DFT results

compound & space group & method & result & observed \\
\hline
C$_{10}$H$_9$N$_3$O$_2$S$_2$ & P$\bar{1}$, triclinic & HSE06 hybrid DFT & calculated smallest direct band-gap energy E$_g$,dir 2.31 eV; calculated E$_g$^SOC 2.30 eV & - \\
ordered Mg$_{0.5}$Zn$_{0.5}$Te & R3m, rhombohedral & HSE06 hybrid DFT & calculated smallest direct band-gap energy E$_g$,dir 2.34 eV; calculated E$_g$^SOC 2.04 eV; calculated minimum direct band gap with spin-orbit coupling 2.04 eV & - \\
Rb$_2$Li$_2$PuSe$_4$ (rubidium lithium plutonium selenide) & C2/m, monoclinic & HSE06 hybrid DFT & calculated smallest direct band-gap energy E$_g$,dir 1.65 eV & - \\
BaYCuTe$_2$Se & Cmcm, orthorhombic & HSE06 hybrid DFT & calculated smallest direct band-gap energy E$_g$,dir 1.73 eV; calculated E$_g$^SOC 1.06 eV; calculated minimum direct band gap with spin-orbit coupling 1.58 eV & - \\
AgSCl & Cm & HSE06 hybrid DFT & calculated smallest direct band-gap energy E$_g$,dir 1.18 eV; calculated E$_g$^SOC 0.52 eV & - \\
monoclinic F1 O4 Os1 Rb1 & C2/m & HSE06 hybrid DFT & calculated smallest direct band-gap energy E$_g$,dir 4.23 eV; calculated E$_g$^SOC 4.11 eV; calculated minimum direct band gap with spin-orbit coupling 4.11 eV & - \\
CaUTaO$_6$ (calcium uranium tantalum oxide) & P$\bar{3}$1c, trigonal & HSE06 hybrid DFT & calculated smallest direct band-gap energy E$_g$,dir 3.61 eV & - \\
TlCe(SO4)2 & R-3m & HSE06 hybrid DFT & calculated smallest direct band-gap energy E$_g$,dir 4.85 eV & - \\
Al$_2$MoO$_4$(SeO$_3$)$_2$ & Pnma, orthorhombic & r2SCAN meta-GGA & calculated smallest direct band-gap energy E$_g$,dir 4.01 eV & - \\
zirconia (ZrO$_2$) & P4/nbm, tetragonal & HSE06 hybrid DFT & calculated smallest direct band-gap energy E$_g$,dir 5.78 eV; calculated E$_g$^SOC 5.69 eV & ZrO2 (monoclinic, P21/c): smallest direct gap 5.3 eV (electron energy loss spectroscopy); ZrO2 (phase not stated): band gap 5.8 eV (gate oxide) \\
Tl$_2$GaF$_5$ (thallium gallium fluoride) & Cmcm, orthorhombic & HSE06 hybrid DFT & calculated smallest direct band-gap energy E$_g$,dir 5.26 eV; calculated E$_g$^SOC 5.03 eV; calculated minimum direct band gap with spin-orbit coupling 5.03 eV & - \\
Tl$_2$GeBr$_2$F$_2$ & I4/mmm, tetragonal & HSE06 hybrid DFT & calculated smallest direct band-gap energy E$_g$,dir 3.42 eV; calculated E$_g$^SOC 3.05 eV; calculated minimum direct band gap with spin-orbit coupling 3.40 eV & - \\